Cd<sub>2</sub>ZnCl<sub>6</sub>, isolated sheet, +3.6% biaxial strain in its plane by LDA -> ionisation energy 8.06 eV
Ga8Te2Se3S3 in Cm by r2SCAN+D3(BJ) -> atomic volume 24.9 Å^3/atom
MnP-type WP, +0.75% biaxial strain in the (001) plane by GGA-PBE -> longest P bond length in the first coordination shell 2.839 Å, out-of-plane strain normal to (001) -0.582 %
Sn<sub>4</sub>ZnTe<sub>5</sub> in I4/mmm by MACE-MPA-0 (machine-learned potential) -> heat of formation -0.27 eV per atom
Ba2CaSi6 in P-3m1 by PET-OMat-S (machine-learned potential) -> atomic volume 24.2 Å^3/atom
HfSnS<sub>4</sub> in Cmmm, +1% biaxial strain in the (001) plane by PET-OMat-S (machine-learned potential) -> atomic volume 23.6 Å^3/atom
CrS in P6<sub>3</sub>/mmc by HSE06 (remark: not the ground state) -> calculated band-gap energy 0.00 eV
B<sub>3</sub>N<sub>2</sub>P in Cm, +1.2% uniaxial strain along [010] by GGA-PBEsol -> average electron effective mass 0.47 mₑ
HfSnTiN<sub>3</sub> in P3m1 by GGA-PBE -> DOS within ~0.2 eV of E<sub>F</sub> 0.096 states/eV per atom, ħω_p (directional average) 3.754 eV, ħω_p,ab 4.583 eV, c-axis Drude plasma frequency 0.517 eV, ρ<sub>0λ</sub> averaged over transport directions 31.50 10⁻¹⁶ Ω m², product of resistivity and electron mean free path in the ab plane 21.15 10⁻¹⁶ Ω m²
YSc<sub>4</sub>InN<sub>6</sub> in Cm by PET-OMat-S (machine-learned potential) -> heat of formation -1.53 eV per atom
cubic Laves phase ZrZn<sub>2</sub> by GGA-PBE -> density 7.291 g/cm3, avg. NN distance r<sub>NN</sub> 2.765 Å, cell length a 7.395 Å, average Zr-site bond length (16 nearest neighbors) 3.100 Å [measured: density = 7.16 g/cm³ (cubic), a = 7.396 Å (cubic, X-ray diffraction)]
MgCuO2 in Cm by vdW-DF-cx (remark: doubtful: it includes the strain energy of another functional's geometry) -> heat of formation -1.58 eV per atom
Ti<sub>3</sub>VO<sub>8</sub> in C2/m, +5.4% shear strain between [010] and [100] by SevenNet-l3i5 (machine-learned potential) -> E(ε) − E(0) 8.509 meV per atom, τ 4.770 GPa
CdCl2 in Pnnm, on the lattice of CaCl2 by HSE06@PBE -> calculated minimum vertical band gap 3.543 eV [measured: unstrained CdCl2 (R-3m): band gap = 6.4 eV (single crystal, near-normal-incidence reflectance)]
NiHfTa2O8 in P2 by GGA-PBE -> density 8.568 g/cm3, avg. NN distance r<sub>NN</sub> 1.972 Å, cell length a 4.781 Å, b 5.753 Å, length of lattice vector c 5.123 Å, lattice angle β of the conventional cell 90.75 deg
FePt<sub>2</sub>Ni in P4/mmm by MACE-MPA-0 (machine-learned potential) -> atomic volume 13.8 Å^3/atom
V3Al in Pm-3n by SevenNet-l3i5 (machine-learned potential) -> atomic volume 13.9 Å^3/atom
3R-MoSSe by GW (G0W0@PBE) -> calculated minimum vertical band gap 2.040 eV
BaYAgCuO<sub>5</sub> in P4mm, -1% biaxial strain in the (001) plane by SCAN -> magnetic moment per atom 0.09 μ_B/atom
LiScF<sub>4</sub> in R-3m, at 7.5 GPa by GGA-PBE -> cell length a 3.645 Å, length of lattice vector c 16.27 Å, density 3.403 g/cm3, avg. NN distance r<sub>NN</sub> 2.069 Å, shortest bond length from Sc to its first coordination sphere 1.966 Å, longest Sc bond length in the first coordination shell 2.173 Å
Ge<sub>2</sub>VBiS<sub>5</sub> in P3m1, at 1.5 GPa by r2SCAN+rVV10 -> magnetic moment per atom 0.22 μ_B/atom
B1 ScN by r2SCAN+SOC -> calculated band-gap energy 0.27 eV [measured: band gap = 0.9 eV]
Ga4TeSe3 in P3m1 by GGA-PBEsol -> average electron effective mass 0.07 mₑ
ZnTe, +1.6% biaxial strain in the (001) plane by GW (G0W0@PBE) -> calculated band-gap energy 2.10 eV [measured: unstrained ZnTe (sphalerite, F-43m): band gap = 2.2 eV]
ScBiO<sub>2</sub>Te in I4mm by r²SCAN -> calculated band-gap energy 0.81 eV
PtPd3Ni2Si3 in Amm2, +2% uniaxial strain along [100] by GGA-PBEsol -> cell length a 3.591 Å, b 10.47 Å, length of lattice vector c 6.235 Å, density 10.14 g/cm3, avg. NN distance r<sub>NN</sub> 2.353 Å, shortest bond length from Ni to its first coordination sphere 2.288 Å
MnWF<sub>6</sub> in R-3, +0.8% biaxial strain in the (0001) plane by GGA-PBE -> calculated band-gap energy 0.00 eV
rutile-type WO<sub>2</sub> by r²SCAN -> atomic volume 11.1 Å^3/atom [measured: WO2 (P21/c): volume = 11.09 Å³/atom (diffraction)]
CsNaNiF<sub>4</sub> in I4mm by GGA-PBEsol -> maximum atom-resolved spin moment 1.705 μ_B
NaZnHI<sub>2</sub> in Pmmm by GGA-PBEsol -> heat of formation -0.59 eV per atom
Ta<sub>2</sub>O<sub>5</sub> in Pmmn, +0.5% biaxial strain in the (001) plane by GGA-PBE -> atomic volume 14.3 Å^3/atom [measured: unstrained Ta2O5 (Pmmm): volume = 12.73 Å³/atom (diffraction)]
Ga<sub>3</sub>AsSb<sub>2</sub> in P3m1, +3% biaxial strain in the (0001) plane by CHGNet 0.3.0 (machine-learned potential) -> E(ε) − E(0) 6.650 meV per atom, average in-plane normal stress (+ tensile, − compressive) 1.238 GPa